Simulation summary

Task: estimate the DFT (PBEsol) result for In4AlN5 (C2/m, No. 12).
Answer: lattice constant a 10.66 Å, lattice constant b 3.200 Å, lattice constant c 7.886 Å, density 7.893 g/cm³, mean distance to the nearest neighbour 2.203 Å and β of the conventional cell 119.5 °

Q: What does PBE+D3(BJ) give for In2Ga2S3Se (P3m1, No. 156) (under +1.5% of biaxial strain in the (0001) plane)?
A: The lattice constant a is 3.821 Å and the lattice constant c is 15.93 Å.

Task: estimate the DFT (PBEsol) result for Mn substituting for Ta in TaMoCo4 (F-43m) (1 in 4).
Answer: lattice constant a 6.545 Å, mean distance from the doped site to its 16 nearest neighbours 2.696 Å and change in volume per atom -1.617 %

Q: What does DFT (PBEsol) give for a Te substitutional on P in filled skutterudite LaOs4P12 (1 in 24)?
A: The lattice constant a is 8.131 Å, the mean distance from the doped site to its 4 nearest neighbours is 2.516 Å and the change in volume per atom is 2.201 %.

Task: estimate the DFT (PBEsol) result for Cu2NI (C2).
Answer: lattice constant a 5.058 Å, lattice constant b 5.064 Å, lattice constant c 6.523 Å, density 5.763 g/cm³, mean distance to the nearest neighbour 2.028 Å and β of the conventional cell 112.4 °

Task: estimate the DFT (r2SCAN) result for an Ag substitutional on Bi in α-LiBi (1 in 16) (remark: doubtful: the k-mesh, or the interpolation on it, may be too coarse).
Answer: lattice constant a 3.295 Å and lattice constant c 4.288 Å

Task: estimate the r²SCAN+D3(BJ) result for BiSbSe2Te (R3m, No. 160).
Answer: lattice constant a 4.174 Å, lattice constant c 29.62 Å, density 6.870 g/cm³, mean distance to the nearest neighbour 2.900 Å and mean spacing of the layers 9.873 Å
In experiments on it, a = 4.16, c = 29.41 Å (powder XRD of crushed crystals).

Task: estimate the rev-vdW-DF2 result for Mo4Se3Te5 (P3m1, No. 156).
Answer: lattice constant a 3.447 Å and lattice constant c 27.36 Å

Q: What does DFT (r2SCAN) give for a Ru substitutional on Ti in Hf3ZrTi2N6 (P-1, No. 2) (1 in 4)?
A: The lattice constant a is 3.166 Å, the lattice constant b is 5.422 Å, the lattice constant c is 8.336 Å, the mean distance from the doped site to its 6 nearest neighbours is 2.234 Å and the change in volume per atom is 0.261 %.

Task: estimate the DFT (r2SCAN) result for wurtzite HgTe (P63mc).
Answer: lattice constant a 4.644 Å and lattice constant c 7.629 Å

Q: What does DFT (PBEsol) give for normal spinel Mg2SnO4 (Fd-3m, No. 227)?
A: The lattice constant a is 8.581 Å.
Measurements on it find a = 8.638 Å (spinel, slowly cooled).

Q: What does DFT (PBE) give for an Al substitutional on Zn in MgZnO2 (P3m1, No. 156) (1 in 9)?
A: The lattice constant a is 3.297 Å, the lattice constant c is 5.210 Å, the mean distance from the doped site to its 4 nearest neighbours is 1.815 Å and the change in volume per atom is 0.064 %.

Task: estimate the r²SCAN+D3(BJ) result for TaMoS3Te (P3m1, No. 156).
Answer: lattice constant a 3.335 Å and lattice constant c 12.62 Å

Task: estimate the DFT (PBE) result for CuO (P4_2/mmc, No. 131).
Answer: lattice constant a 2.943 Å and lattice constant c 5.160 Å

Q: What does DFT (PBEsol) give for an In substitutional on Ge (site 1 of 6) in Ge6STe5 (P1, No. 1) (1 in 12)?
A: The lattice constant a is 4.142 Å, the lattice constant b is 7.231 Å, the lattice constant c is 10.96 Å, the mean distance from the doped site to its 6 nearest neighbours is 3.006 Å and the change in volume per atom is 0.200 %.

Task: estimate the DFT (PBEsol) result for P substituting for C (site 2 of 3) in Ti8C5 (R-3m) (1 in 10).
Answer: lattice constant a 6.186 Å, lattice constant c 14.81 Å, mean distance from the doped site to its 6 nearest neighbours 2.307 Å and change in volume per atom 4.282 %

Q: What does DFT (r2SCAN) give for a B substitutional on C (site 2 of 6) in NbW2Mo3C6 (P3m1, No. 156) (16.7% B)?
A: The lattice constant a is 2.926 Å, the lattice constant c is 17.47 Å, the mean distance from the doped site to its 6 nearest neighbours is 2.361 Å and the change in volume per atom is 1.887 %.

Task: estimate the DFT (PBE) result for a (11-20)-cut slab of Li3InGa (about 9 Å thick).
Answer: lattice constant a 5.444 Å, lattice constant b 7.941 Å, mean distance to the nearest neighbour 2.733 Å and height between the outermost atoms 7.543 Å

Q: What does DFT (PBEsol) give for InSi26C27 (F-43m)?
A: The lattice constant a is 13.15 Å.

Task: estimate the DFT (PBE) result for Ti2GaAl (Pmmm).
Answer: lattice constant a 2.823 Å, lattice constant b 4.032 Å, lattice constant c 5.614 Å, density 5.001 g/cm³, mean distance to the nearest neighbour 2.803 Å and shortest distance between two atoms 2.798 Å

Task: estimate the PBE+D3(BJ) result for Ti3S5Se (P3m1).
Answer: lattice constant a 3.379 Å and lattice constant c 16.76 Å

Q: What does DFT (PBE) give for an O substitutional on N (site 4 of 4) in α-Si3N4 (1 in 16)?
A: The lattice constant a is 7.840 Å, the lattice constant c is 5.673 Å, the mean distance from the doped site to its 3 nearest neighbours is 1.818 Å and the change in volume per atom is 1.027 %.

Q: What does DFT (r2SCAN) give for InGaAlN3 (P2_1, No. 4)?
A: The lattice constant a is 5.670 Å, the lattice constant b is 5.273 Å, the lattice constant c is 5.675 Å, the density is 5.723 g/cm³, the mean distance to the nearest neighbour is 1.943 Å and the β of the conventional cell is 119.9 °.

Task: estimate the DFT-LDA result for Ag3Sn (Pmmn).
Answer: lattice constant a 4.717 Å, lattice constant b 5.871 Å, lattice constant c 5.072 Å, density 10.46 g/cm³, mean distance to the nearest neighbour 2.886 Å and shortest distance between two atoms 2.881 Å
Measurements on it find a = 4.78, b = 5.968, c = 5.184 Å (diffraction, on the paper's own axes) and a density of 9.93 g/cm³ (Cu3Ti type (oP8)).